DFT results

monoclinic PdAs$_2$ [#15] | PET-OMat-S (machine-learned potential) | E$_{form}$: -0.26 eV per atom
TlSe-type TlInS$_2$ | PBEsol | theoretical electronic band gap: 0.58 eV [measured: TlInS2 (C2/c): band gap 2.2 eV (indirect)]
cubic GdPtHgMg [#216], pressurized to 1.5 GPa | PBE | a-axis length: 6.958 angstrom | density ρ: 11.38 g/cc | mean nearest-neighbor separation: 3.013 angstrom | minimum first-shell distance around Gd: 3.013 angstrom | longest Gd–neighbour distance in the first coordination sphere: 3.013 angstrom | ΔV/V: -1.774 %
monoclinic ordered LiGa$_{0.5}$Al$_{0.5}$O$_2$ [#12] | PBE | volume: 8.7 Å3/atom
HfSn3S4Se4, sheet | HSE06@PBE | theoretical direct gap E$_g$,dir: 1.571 eV
monoclinic MnPbS$_2$ [#12] | TPSS | net spin moment: 0.00 μB/atom
CrTi2HfN4 [Pmmm], +2% biaxial strain in the (001) plane, other dimensions held | PBE | density of states within about 0.2 eV of the Fermi energy: 0.411 states/eV per atom | spin polarization near E$_F$: -5.77 % | largest on-site spin moment: 2.094 Bohr magnetons
ZnGeN2 [P3m1] | LDA (remark: without LO-TO splitting) | highest phonon wavenumber at q = 0 (without LO–TO splitting): 788 cm-1 [measured: ZnGeN2 (Pna21): highest zone-centre phonon 785.9 cm⁻¹ (single crystal, polarized micro-Raman)]
monoclinic Ba$_2$SiN$_2$Cl$_2$ [#12], pressurized to 2 GPa | HSE06 | theoretical direct gap E$_g$,dir: 4.348 eV
rhombohedral ordered ScCl$_{1.5}$Br$_{1.5}$ [#146] | vdW-DF-cx | lowest ω$_{opt}$(Γ) (< 0 if imaginary): 66.66 cm-1
tetragonal LiInO$_2$ [#141], +1.2% (001) biaxial strain | AM05 | total energy per atom referenced to zero strain: 2.151 meV atom⁻¹ | mean in-plane stress σ$_∥$ (positive = tensile): 2.479 GPa
FeCoNi2B2 [Fmm2], -1.2% uniaxial strain along [010] | RPBE | theoretical electronic band gap: 0.00 eV
orthorhombic TiCoAl$_2$ [#31] | PET-OMat-S (machine-learned potential) | E$_{form}$: -0.40 eV per atom
monoclinic LaTaO$_4$ [#13], under uniaxial strain of +1% in the [001] direction | PET-OMat-S (machine-learned potential) (remark: without LO-TO splitting) | highest phonon wavenumber at q = 0 (without LO–TO splitting): 766 cm-1 [measured: unstrained LaTaO4 (P21/c): highest zone-centre phonon 832 cm⁻¹ (polycrystal, 97.5% dense, infrared reflectivity fit)]
Ga$_6$Te$_3$Se$_2$S, 2D sheet, uniaxial Δa/a$_0$ = +6% at fixed transverse dimensions, with a the shortest lattice vector | PBE0 (remark: doubtful) | CBM depth below vacuum: 4.29 eV
Sr2MnGa2O6 [Cmce] | PBE+U | net spin moment: 0.45 μB/atom
orthorhombic SnSi$_2$Ge$_3$ [#44], +2.4% (001) biaxial strain | PBEsol | longest Sn–neighbour distance in the first coordination sphere: 2.665 angstrom | strain component in the direction normal to (001): -1.965 %
NaAgSe [P4/nmm] | LDA (VWN) (remark: doubtful: the gap is so narrow that the bands may be crossed or inverted) | theoretical direct gap E$_g$,dir: 0.071 eV
cubic Laves phase Au$_2$Na, fixed Au$_2$Pb cell | PBEsol | density of states within about 0.2 eV of the Fermi energy: 0.248 states/eV per atom
ZrPt2NiGe4 [Pm], -1% uniaxial strain along [010] | PBE | volume: 17.2 Å3/atom
trigonal ordered CdS$_{0.5}$Se$_{0.5}$ [#156], pressurized to 1.5 GPa | GW (G₀W₀@PBEsol) | theoretical direct gap E$_g$,dir: 1.449 eV
monoclinic NbMo$_3$N$_4$ [#12], -1% (010) biaxial strain | PBE | volume: 10.1 Å3/atom
Pb2LaTaO6 [C2/m] | PBE | volume: 15.9 Å3/atom
PdAgCuSb [P3m1] | LDA | density of states within about 0.2 eV of the Fermi energy: 0.406 states/eV per atom